With DFT-PBE, we obtain for AlB2-type B₂V [P6/mmm] a cell volume per atom of 7.8 Å³ per atom. Experiment gives it a volume of 7.93 Å³/atom (295 K, diffraction).
With DFT-PBE, we obtain for As₁₇Mn₆Tm₆ [I4̄3m] a cell volume per atom of 20.3 Å³ per atom.
With DFT-PBEsol, we obtain for YZr₂ [R3̄m] a cell volume per atom of 24.7 Å³ per atom.
With RPBE, we obtain for GaLaO₄Sr [I4mm] a cell volume per atom of 14.2 Å³ per atom.
With DFT-PBE, we obtain for Ba2TiTaO6 [P4/mmm] a cell volume per atom of 13.7 Å³ per atom.
Calculations on Ag₅CuGe₂ [Pm] with DFT-PBEsol yield a cell volume per atom of 16.1 Å³ per atom.
With DFT-PBE, we obtain for AlCdInO₄ [R3m] (pressurized to 4.5 GPa) a cell volume per atom of 12.3 Å³ per atom.
Calculations on Ge₂Si₃Sn [Imm2] (-2.4% (001) biaxial strain) with PET-OMAD-S (machine-learned potential) yield a cell volume per atom of 22.4 Å³ per atom.